Q: What does r2SCAN+rVV10 give for SnRh3Ba2 (space group R-3m, no. 166)?
A: The shear modulus G is 37 GPa and the tensile modulus is 97 GPa.

Q: What does PBEsol give for InVNbC (space group P63mc, no. 186)?
A: The shear modulus G is 108 GPa and the tensile modulus is 267 GPa.

Q: What does r2SCAN give for ZnGaAlS4 (space group I-4)?
A: The shear modulus G is 31 GPa and the tensile modulus is 78 GPa.

Task: estimate the r2SCAN+U result for LaFe3(BO3)4 (space group R32).
Answer: shear modulus G 54 GPa and tensile modulus 147 GPa

Q: What does r2SCAN give for Ta3Th2Si4 (space group P21/c, no. 14)?
A: The shear modulus G is 95 GPa and the tensile modulus is 237 GPa.

Q: What does r2SCAN give for HgAu (space group P63/mmc, no. 194)?
A: The shear modulus G is 11 GPa and the tensile modulus is 33 GPa.

Q: What does r2SCAN give for ZrTe2O8 (space group C2/c, no. 15)?
A: The shear modulus G is 89 GPa and the tensile modulus is 223 GPa.

Measurements on Nb2SnC (P63/mmc) find a Young's modulus of 216 GPa.
Task: estimate the r2SCAN result for niobium tin carbide MAX phase (space group P63/mmc, no. 194).
Answer: shear modulus G 83.5 GPa and tensile modulus 215 GPa

Q: What does r2SCAN give for Fe5GeB2 (space group I4/mcm, no. 140)?
A: The shear modulus G is 114 GPa and the tensile modulus is 286 GPa.

Task: estimate the r2SCAN result for GaScO3 (space group Pnma, no. 62).
Answer: shear modulus G 94 GPa and tensile modulus 245 GPa

Q: What does r2SCAN give for Cu6KP2 (space group P4/mmm, no. 123)?
A: The shear modulus G is 22 GPa and the tensile modulus is 56 GPa.

Task: estimate the r2SCAN+U result for KBaGdMo3O12 (space group Cc).
Answer: shear modulus G 28 GPa and tensile modulus 73 GPa